Calculated properties

compound; space group; experiment; method; average volume per atom [A^3/atom]
Ac₃LaO₉; R3c; -; HSE06; 15.3
Ga₂HfZn; P4/mmm; -; r2SCAN; 16.2
Ni₃O₁₅Se₄; Cmcm; -; r²SCAN+U+rVV10; 12.5
RhGe; Pm-3m; RhGe (Pnma): volume 15.01 Å³/atom (diffraction); r2SCAN; 14.2
C₁₀O₂Zr₁₁; P3̄m1; -; PBEsol; 12.6
Ba₄GaMn₃O₂₈P₈; P1; -; r²SCAN+U; 13.4
AlBeN₄PZn; P2₁/c; -; r2SCAN; 9.5
PbNi19O20; P4/nmm; -; r²SCAN+U; 9.9
Mg₂O₆PbZr; R3; -; r2SCAN; 11.9
Nb₅S₄Si₂; I4/mcm; -; r2SCAN; 19.9
HfO₇PdPr₂; Imma; -; r2SCAN; 13.4
GeMo₂Si₅W; Cmmm; -; r2SCAN; 13.7
Cr₄Fe₂O₁₅; C2; -; r²SCAN+U+rVV10; 15.0
CSe₂Ta₂; P3̄m1; -; r2SCAN; 17.9
LaAgO2; R-3m; -; r2SCAN; 19.4
Mo₁₀Nb₄P₇S₁₄; P6̄; -; r²SCAN+rVV10; 17.0
GaAlO2; Pna21; -; r2SCAN; 14.2
InSiTa; P4/nmm; -; r2SCAN; 18.5
rhombohedral K2Sn2O3; R-3m; volume 21.28 Å³/atom (diffraction); r²SCAN+rVV10; 20.7
C₂TaV; I4₁/amd; -; r2SCAN; 10.2
B₂Ru₅WZr₂; P4/mbm; -; r2SCAN; 13.6
B₃HfW₂; Pnma; -; r2SCAN; 11.0
Ge₆HgIn₁₄S₂₈; P1; -; r²SCANh; 23.6
Mo3P4; P63/mmc; -; r2SCAN; 15.2
FLa₄NSn₂; Pmn2₁; -; r2SCAN; 28.9
NiPtSi4; P4/mmm; -; r2SCAN; 14.5
MgGa3Te4; P-3m1; -; r2SCAN; 30.1
BaCaO₂; Pnma; -; r²SCAN+rVV10; 17.4
TlFe7Sc15GeS32; Cm; -; r2SCAN; 21.0
Hf5TiC6; P-3m1; -; r2SCAN; 12.1
Co₂Ir₃Zn₃; P6̄m2; -; r2SCAN; 13.3
AgCsLa₂Se₄; C2/m; -; r²SCAN+rVV10; 31.3